- WMoTe4 [P-6m2], +1.2% shear strain between [1-100] and [0001]: GLLB-SC calculated Eg 1.09 eV
- Na4BrCl3 [Pm-3m], +3% biaxial strain in the (001) plane: GGA-PBE calculated Eg 4.57 eV
- Mg3ZnO4 [P4/mmm, #123]: GGA-PBEsol calculated Eg 2.41 eV
- MgCdS2 [P3m1, #156]: optB88-vdW calculated Eg 1.98 eV
- InSb3Te6, free-standing 2D crystal: r2SCAN meta-GGA calculated Eg 0.38 eV
- ZrTi5N6 [C2/m, #12], ε_[100] = +1.5%, uniaxial: DFT-LDA calculated Eg 0.00 eV
- clinopyroxene MgGeO3 [C2/c, #15], at a pressure of 6 GPa: GGA-PBE calculated Eg 2.58 eV; vs measured: MgGeO3 (Pbca) at ambient pressure: optical gap = 5.68 eV (polycrystal, 295 K, diffuse reflectance)
- In4AlP2Sb3 [Imm2, #44]: GGA-PBEsol calculated Eg 0.00 eV
- rock salt ZnO: HSE06@PBE calculated Eg 2.63 eV; vs measured: ZnO (phase not stated): band gap = 3.4 eV (bulk, experimental value)
- AuAlCl4 [C2/m, #12], at a pressure of 4 GPa: GW (G₀W₀@PBE) calculated Eg 3.18 eV
- Pb2BiNbO6 [Pmm2]: DFT-LDA calculated Eg 1.25 eV
- KLi6BiO6 [R-3m, #166], ε_[1-100] = +0.5%, uniaxial: PBE+D4 calculated Eg 1.45 eV